crystal & space group & theory & result & observed \\
\hline
hexagonal ScNi3Si2 (scandium nickel silicide) & P6/mmm & r²SCAN, harmonic & minimum optical phonon frequency at q = 0 (r2SCAN, imaginary given as negative) 60 cm⁻¹; frequency of the top phonon branch at Γ at the r2SCAN level, ignoring LO-TO splitting 447 cm⁻¹; lowest cell-doubling phonon frequency (r2SCAN, negative if imaginary) 64 cm⁻¹; wavenumber of the largest imaginary mode at the r²SCAN level (written as negative, 0 if absent) 0 cm⁻¹; max. phonon freq. (r2SCAN) 473 cm⁻¹; average phonon frequency (r2SCAN) 240 cm⁻¹ & - \\
triclinic Ti2O(PO4)2·2H2O & P-1 & r²SCAN+rVV10, harmonic & minimum optical phonon frequency at q = 0 (r2SCAN, imaginary given as negative) 56 cm⁻¹; frequency of the top phonon branch at Γ at the r2SCAN level, ignoring LO-TO splitting 3690 cm⁻¹; lowest cell-doubling phonon frequency (r2SCAN, negative if imaginary) 40 cm⁻¹; wavenumber of the largest imaginary mode at the r²SCAN level (written as negative, 0 if absent) 0 cm⁻¹; max. phonon freq. (r2SCAN) 3694 cm⁻¹; average phonon frequency (r2SCAN) 735 cm⁻¹ & - \\
cubic Mg6SiO8 & Fm-3m & r²SCAN, harmonic & minimum optical phonon frequency at q = 0 (r2SCAN, imaginary given as negative) 221 cm⁻¹; frequency of the top phonon branch at Γ at the r2SCAN level, ignoring LO-TO splitting 664 cm⁻¹; lowest cell-doubling phonon frequency (r2SCAN, negative if imaginary) 155 cm⁻¹; wavenumber of the largest imaginary mode at the r²SCAN level (written as negative, 0 if absent) 0 cm⁻¹; max. phonon freq. (r2SCAN) 806 cm⁻¹; average phonon frequency (r2SCAN) 437 cm⁻¹ & - \\
As2TeSe2 & P21/c & r²SCAN+rVV10, harmonic & minimum optical phonon frequency at q = 0 (r2SCAN, imaginary given as negative) 21 cm⁻¹; frequency of the top phonon branch at Γ at the r2SCAN level, ignoring LO-TO splitting 270 cm⁻¹; lowest cell-doubling phonon frequency (r2SCAN, negative if imaginary) 15 cm⁻¹; wavenumber of the largest imaginary mode at the r²SCAN level (written as negative, 0 if absent) 0 cm⁻¹; max. phonon freq. (r2SCAN) 270 cm⁻¹; average phonon frequency (r2SCAN) 137 cm⁻¹ & - \\
tetragonal intermetallic Mg2Tc & P4/nmm & r²SCAN, harmonic & minimum optical phonon frequency at q = 0 (r2SCAN, imaginary given as negative) 106 cm⁻¹; frequency of the top phonon branch at Γ at the r2SCAN level, ignoring LO-TO splitting 287 cm⁻¹; lowest cell-doubling phonon frequency (r2SCAN, negative if imaginary) 40 cm⁻¹; wavenumber of the largest imaginary mode at the r²SCAN level (written as negative, 0 if absent) 0 cm⁻¹; max. phonon freq. (r2SCAN) 305 cm⁻¹; average phonon frequency (r2SCAN) 208 cm⁻¹ & - \\
rock-salt lutetium monotelluride & Fm-3m & r²SCAN, harmonic & minimum optical phonon frequency at q = 0 (r2SCAN, imaginary given as negative) 146 cm⁻¹; frequency of the top phonon branch at Γ at the r2SCAN level, ignoring LO-TO splitting 146 cm⁻¹; lowest cell-doubling phonon frequency (r2SCAN, negative if imaginary) -30 cm⁻¹; wavenumber of the largest imaginary mode at the r²SCAN level (written as negative, 0 if absent) -30 cm⁻¹; max. phonon freq. (r2SCAN) 153 cm⁻¹ & - \\
ZrSi2O6 & C2/c & r²SCAN, harmonic & minimum optical phonon frequency at q = 0 (r2SCAN, imaginary given as negative) 96 cm⁻¹; frequency of the top phonon branch at Γ at the r2SCAN level, ignoring LO-TO splitting 1110 cm⁻¹; lowest cell-doubling phonon frequency (r2SCAN, negative if imaginary) 53 cm⁻¹; wavenumber of the largest imaginary mode at the r²SCAN level (written as negative, 0 if absent) 0 cm⁻¹; max. phonon freq. (r2SCAN) 1187 cm⁻¹; average phonon frequency (r2SCAN) 499 cm⁻¹ & - \\
TiMnPt2 & I4/mmm & r²SCAN, harmonic & minimum optical phonon frequency at q = 0 (r2SCAN, imaginary given as negative) 91 cm⁻¹; frequency of the top phonon branch at Γ at the r2SCAN level, ignoring LO-TO splitting 260 cm⁻¹; lowest cell-doubling phonon frequency (r2SCAN, negative if imaginary) 67 cm⁻¹; wavenumber of the largest imaginary mode at the r²SCAN level (written as negative, 0 if absent) 0 cm⁻¹; max. phonon freq. (r2SCAN) 288 cm⁻¹; average phonon frequency (r2SCAN) 157 cm⁻¹ & - \\
CaB2C6 & Cmmm & r²SCAN, harmonic & minimum optical phonon frequency at q = 0 (r2SCAN, imaginary given as negative) 131 cm⁻¹; frequency of the top phonon branch at Γ at the r2SCAN level, ignoring LO-TO splitting 1397 cm⁻¹; lowest cell-doubling phonon frequency (r2SCAN, negative if imaginary) 76 cm⁻¹; wavenumber of the largest imaginary mode at the r²SCAN level (written as negative, 0 if absent) 0 cm⁻¹; max. phonon freq. (r2SCAN) 1451 cm⁻¹; average phonon frequency (r2SCAN) 767 cm⁻¹ & - \\
orthorhombic intermetallic ScPd3Sn & Cmcm & r²SCAN, harmonic & minimum optical phonon frequency at q = 0 (r2SCAN, imaginary given as negative) -25 cm⁻¹; frequency of the top phonon branch at Γ at the r2SCAN level, ignoring LO-TO splitting 222 cm⁻¹; lowest cell-doubling phonon frequency (r2SCAN, negative if imaginary) -26 cm⁻¹; wavenumber of the largest imaginary mode at the r²SCAN level (written as negative, 0 if absent) -26 cm⁻¹; max. phonon freq. (r2SCAN) 233 cm⁻¹ & - \\
orthorhombic TiMoB (titanium molybdenum boride) & Cmcm & r²SCAN, harmonic & minimum optical phonon frequency at q = 0 (r2SCAN, imaginary given as negative) 174 cm⁻¹; frequency of the top phonon branch at Γ at the r2SCAN level, ignoring LO-TO splitting 753 cm⁻¹; lowest cell-doubling phonon frequency (r2SCAN, negative if imaginary) 79 cm⁻¹; wavenumber of the largest imaginary mode at the r²SCAN level (written as negative, 0 if absent) 0 cm⁻¹; max. phonon freq. (r2SCAN) 759 cm⁻¹; average phonon frequency (r2SCAN) 356 cm⁻¹ & - \\
tetragonal intermetallic Ti2Cu & I4/mmm & r²SCAN, harmonic & minimum optical phonon frequency at q = 0 (r2SCAN, imaginary given as negative) 165 cm⁻¹; frequency of the top phonon branch at Γ at the r2SCAN level, ignoring LO-TO splitting 298 cm⁻¹; lowest cell-doubling phonon frequency (r2SCAN, negative if imaginary) 61 cm⁻¹; wavenumber of the largest imaginary mode at the r²SCAN level (written as negative, 0 if absent) 0 cm⁻¹; max. phonon freq. (r2SCAN) 305 cm⁻¹; average phonon frequency (r2SCAN) 190 cm⁻¹ & - \\
tetragonal CuNbF6 (copper niobium fluoride) & P42/mcm & r²SCAN+rVV10, harmonic & minimum optical phonon frequency at q = 0 (r2SCAN, imaginary given as negative) -38 cm⁻¹; frequency of the top phonon branch at Γ at the r2SCAN level, ignoring LO-TO splitting 637 cm⁻¹; lowest cell-doubling phonon frequency (r2SCAN, negative if imaginary) -49 cm⁻¹; wavenumber of the largest imaginary mode at the r²SCAN level (written as negative, 0 if absent) -49 cm⁻¹; max. phonon freq. (r2SCAN) 684 cm⁻¹ & - \\
orthorhombic Pb4Ti2Sb2O13 & Imm2 & r²SCAN+rVV10, harmonic & minimum optical phonon frequency at q = 0 (r2SCAN, imaginary given as negative) -103 cm⁻¹; frequency of the top phonon branch at Γ at the r2SCAN level, ignoring LO-TO splitting 785 cm⁻¹; lowest cell-doubling phonon frequency (r2SCAN, negative if imaginary) -93 cm⁻¹; wavenumber of the largest imaginary mode at the r²SCAN level (written as negative, 0 if absent) -103 cm⁻¹; max. phonon freq. (r2SCAN) 802 cm⁻¹ & - \\
rhombohedral PaCF & R-3m & r²SCAN, harmonic & minimum optical phonon frequency at q = 0 (r2SCAN, imaginary given as negative) 103 cm⁻¹; frequency of the top phonon branch at Γ at the r2SCAN level, ignoring LO-TO splitting 611 cm⁻¹; lowest cell-doubling phonon frequency (r2SCAN, negative if imaginary) 48 cm⁻¹; wavenumber of the largest imaginary mode at the r²SCAN level (written as negative, 0 if absent) 0 cm⁻¹; max. phonon freq. (r2SCAN) 680 cm⁻¹; average phonon frequency (r2SCAN) 302 cm⁻¹ & - \\
C15 ZrZn2 & Fd-3m & r²SCAN, harmonic & minimum optical phonon frequency at q = 0 (r2SCAN, imaginary given as negative) 116 cm⁻¹; frequency of the top phonon branch at Γ at the r2SCAN level, ignoring LO-TO splitting 264 cm⁻¹; lowest cell-doubling phonon frequency (r2SCAN, negative if imaginary) 102 cm⁻¹; wavenumber of the largest imaginary mode at the r²SCAN level (written as negative, 0 if absent) 0 cm⁻¹; max. phonon freq. (r2SCAN) 264 cm⁻¹; average phonon frequency (r2SCAN) 150 cm⁻¹ & - \\
Sb2Te2S & R-3m & r²SCAN+rVV10, harmonic & minimum optical phonon frequency at q = 0 (r2SCAN, imaginary given as negative) 42 cm⁻¹; frequency of the top phonon branch at Γ at the r2SCAN level, ignoring LO-TO splitting 208 cm⁻¹; lowest cell-doubling phonon frequency (r2SCAN, negative if imaginary) 16 cm⁻¹; wavenumber of the largest imaginary mode at the r²SCAN level (written as negative, 0 if absent) 0 cm⁻¹; max. phonon freq. (r2SCAN) 235 cm⁻¹; average phonon frequency (r2SCAN) 106 cm⁻¹ & - \\
cubic intermetallic Co2FeGa & Fm-3m & r²SCAN, harmonic & minimum optical phonon frequency at q = 0 (r2SCAN, imaginary given as negative) 224 cm⁻¹; frequency of the top phonon branch at Γ at the r2SCAN level, ignoring LO-TO splitting 267 cm⁻¹; lowest cell-doubling phonon frequency (r2SCAN, negative if imaginary) 132 cm⁻¹; wavenumber of the largest imaginary mode at the r²SCAN level (written as negative, 0 if absent) 0 cm⁻¹; max. phonon freq. (r2SCAN) 301 cm⁻¹; average phonon frequency (r2SCAN) 218 cm⁻¹ & - \\
perovskite gadolinium scandate & - & harmonic phonons (r²SCAN, with PBEsol's Born charges) & minimum optical phonon frequency at q = 0 (r2SCAN, imaginary given as negative) 84 cm⁻¹; frequency of the top phonon branch at Γ at the r2SCAN level, ignoring LO-TO splitting 664 cm⁻¹; lowest cell-doubling phonon frequency (r2SCAN, negative if imaginary) 52 cm⁻¹; wavenumber of the largest imaginary mode at the r²SCAN level (written as negative, 0 if absent) 0 cm⁻¹; max. phonon freq. (r2SCAN) 664 cm⁻¹; average phonon frequency (r2SCAN) 325 cm⁻¹ & highest zone-centre phonon = 669 cm⁻¹ (single crystal, polarized Raman scattering at room temperature) \\
orthorhombic perovskite lanthanum yttrium oxide & - & r²SCAN, harmonic & minimum optical phonon frequency at q = 0 (r2SCAN, imaginary given as negative) 64 cm⁻¹; frequency of the top phonon branch at Γ at the r2SCAN level, ignoring LO-TO splitting 608 cm⁻¹; lowest cell-doubling phonon frequency (r2SCAN, negative if imaginary) -15 cm⁻¹; wavenumber of the largest imaginary mode at the r²SCAN level (written as negative, 0 if absent) -15 cm⁻¹; max. phonon freq. (r2SCAN) 612 cm⁻¹ & - \\
triclinic CuNi3O6 (copper nickel oxide) & P-1 & r²SCAN, harmonic & minimum optical phonon frequency at q = 0 (r2SCAN, imaginary given as negative) -532 cm⁻¹; frequency of the top phonon branch at Γ at the r2SCAN level, ignoring LO-TO splitting 618 cm⁻¹; lowest cell-doubling phonon frequency (r2SCAN, negative if imaginary) -379 cm⁻¹; wavenumber of the largest imaginary mode at the r²SCAN level (written as negative, 0 if absent) -532 cm⁻¹; max. phonon freq. (r2SCAN) 633 cm⁻¹ & - \\
monoclinic Sc2Ti2O7 (scandium titanium oxide) & C2/m & r²SCAN, harmonic & minimum optical phonon frequency at q = 0 (r2SCAN, imaginary given as negative) 103 cm⁻¹; frequency of the top phonon branch at Γ at the r2SCAN level, ignoring LO-TO splitting 886 cm⁻¹; lowest cell-doubling phonon frequency (r2SCAN, negative if imaginary) 75 cm⁻¹; wavenumber of the largest imaginary mode at the r²SCAN level (written as negative, 0 if absent) 0 cm⁻¹; max. phonon freq. (r2SCAN) 995 cm⁻¹; average phonon frequency (r2SCAN) 387 cm⁻¹ & - \\
tetragonal cadmium diarsenide (CdAs2) & I4122 & r²SCAN+rVV10, harmonic & minimum optical phonon frequency at q = 0 (r2SCAN, imaginary given as negative) 50 cm⁻¹; frequency of the top phonon branch at Γ at the r2SCAN level, ignoring LO-TO splitting 258 cm⁻¹; lowest cell-doubling phonon frequency (r2SCAN, negative if imaginary) 26 cm⁻¹; wavenumber of the largest imaginary mode at the r²SCAN level (written as negative, 0 if absent) 0 cm⁻¹; max. phonon freq. (r2SCAN) 264 cm⁻¹; average phonon frequency (r2SCAN) 144 cm⁻¹ & - \\
Rb2TeS4 & C2/m & r²SCAN+rVV10, harmonic & minimum optical phonon frequency at q = 0 (r2SCAN, imaginary given as negative) 43 cm⁻¹; frequency of the top phonon branch at Γ at the r2SCAN level, ignoring LO-TO splitting 480 cm⁻¹; lowest cell-doubling phonon frequency (r2SCAN, negative if imaginary) 33 cm⁻¹; wavenumber of the largest imaginary mode at the r²SCAN level (written as negative, 0 if absent) 0 cm⁻¹; max. phonon freq. (r2SCAN) 481 cm⁻¹; average phonon frequency (r2SCAN) 155 cm⁻¹ & - \\
CaCu3Pt4O12 & Im-3 & harmonic phonons (r²SCAN, with PBEsol+U's Born charges) & minimum optical phonon frequency at q = 0 (r2SCAN, imaginary given as negative) -73 cm⁻¹; frequency of the top phonon branch at Γ at the r2SCAN level, ignoring LO-TO splitting 655 cm⁻¹; lowest cell-doubling phonon frequency (r2SCAN, negative if imaginary) -43 cm⁻¹; wavenumber of the largest imaginary mode at the r²SCAN level (written as negative, 0 if absent) -73 cm⁻¹; max. phonon freq. (r2SCAN) 671 cm⁻¹ & - \\
tetragonal MgZrN2 (magnesium zirconium nitride) & I41/amd & r²SCAN, harmonic & minimum optical phonon frequency at q = 0 (r2SCAN, imaginary given as negative) 175 cm⁻¹; frequency of the top phonon branch at Γ at the r2SCAN level, ignoring LO-TO splitting 557 cm⁻¹; lowest cell-doubling phonon frequency (r2SCAN, negative if imaginary) 104 cm⁻¹; wavenumber of the largest imaginary mode at the r²SCAN level (written as negative, 0 if absent) 0 cm⁻¹; max. phonon freq. (r2SCAN) 731 cm⁻¹; average phonon frequency (r2SCAN) 366 cm⁻¹ & - \\
scheelite-type CaZnF4 & - & r²SCAN, harmonic & minimum optical phonon frequency at q = 0 (r2SCAN, imaginary given as negative) 79 cm⁻¹; frequency of the top phonon branch at Γ at the r2SCAN level, ignoring LO-TO splitting 481 cm⁻¹; lowest cell-doubling phonon frequency (r2SCAN, negative if imaginary) 32 cm⁻¹; wavenumber of the largest imaginary mode at the r²SCAN level (written as negative, 0 if absent) 0 cm⁻¹; max. phonon freq. (r2SCAN) 523 cm⁻¹; average phonon frequency (r2SCAN) 256 cm⁻¹ & highest zone-centre phonon = 474 cm⁻¹ (scheelite, single crystal, 300 K, Raman scattering) \\
Sc3AlN & Pm-3m & r²SCAN, harmonic & minimum optical phonon frequency at q = 0 (r2SCAN, imaginary given as negative) 227 cm⁻¹; frequency of the top phonon branch at Γ at the r2SCAN level, ignoring LO-TO splitting 506 cm⁻¹; lowest cell-doubling phonon frequency (r2SCAN, negative if imaginary) 107 cm⁻¹; wavenumber of the largest imaginary mode at the r²SCAN level (written as negative, 0 if absent) 0 cm⁻¹; max. phonon freq. (r2SCAN) 522 cm⁻¹; average phonon frequency (r2SCAN) 279 cm⁻¹ & - \\
ε-titanium hydride & I4/mmm & r²SCAN, harmonic & minimum optical phonon frequency at q = 0 (r2SCAN, imaginary given as negative) 1086 cm⁻¹; frequency of the top phonon branch at Γ at the r2SCAN level, ignoring LO-TO splitting 1406 cm⁻¹; lowest cell-doubling phonon frequency (r2SCAN, negative if imaginary) 176 cm⁻¹; wavenumber of the largest imaginary mode at the r²SCAN level (written as negative, 0 if absent) 0 cm⁻¹; max. phonon freq. (r2SCAN) 1425 cm⁻¹; average phonon frequency (r2SCAN) 915 cm⁻¹ & - \\
tetragonal Si3P4 & I-42m & r²SCAN, harmonic & minimum optical phonon frequency at q = 0 (r2SCAN, imaginary given as negative) 161 cm⁻¹; frequency of the top phonon branch at Γ at the r2SCAN level, ignoring LO-TO splitting 518 cm⁻¹; lowest cell-doubling phonon frequency (r2SCAN, negative if imaginary) 89 cm⁻¹; wavenumber of the largest imaginary mode at the r²SCAN level (written as negative, 0 if absent) 0 cm⁻¹; max. phonon freq. (r2SCAN) 537 cm⁻¹; average phonon frequency (r2SCAN) 317 cm⁻¹ & Si3P4 (P-43m): highest zone-centre phonon = 494 cm⁻¹ (nanostructure, infrared absorption) \\
orthorhombic RbSn3As3 (rubidium tin arsenide) & Pnma & r²SCAN+rVV10, harmonic & minimum optical phonon frequency at q = 0 (r2SCAN, imaginary given as negative) 21 cm⁻¹; frequency of the top phonon branch at Γ at the r2SCAN level, ignoring LO-TO splitting 238 cm⁻¹; lowest cell-doubling phonon frequency (r2SCAN, negative if imaginary) 13 cm⁻¹; wavenumber of the largest imaginary mode at the r²SCAN level (written as negative, 0 if absent) 0 cm⁻¹; max. phonon freq. (r2SCAN) 238 cm⁻¹; average phonon frequency (r2SCAN) 126 cm⁻¹ & - \\
orthorhombic BaCd2O3 (barium cadmium oxide) & Pmmn & r²SCAN+rVV10, harmonic & minimum optical phonon frequency at q = 0 (r2SCAN, imaginary given as negative) 47 cm⁻¹; frequency of the top phonon branch at Γ at the r2SCAN level, ignoring LO-TO splitting 556 cm⁻¹; lowest cell-doubling phonon frequency (r2SCAN, negative if imaginary) 23 cm⁻¹; wavenumber of the largest imaginary mode at the r²SCAN level (written as negative, 0 if absent) 0 cm⁻¹; max. phonon freq. (r2SCAN) 560 cm⁻¹; average phonon frequency (r2SCAN) 224 cm⁻¹ & - \\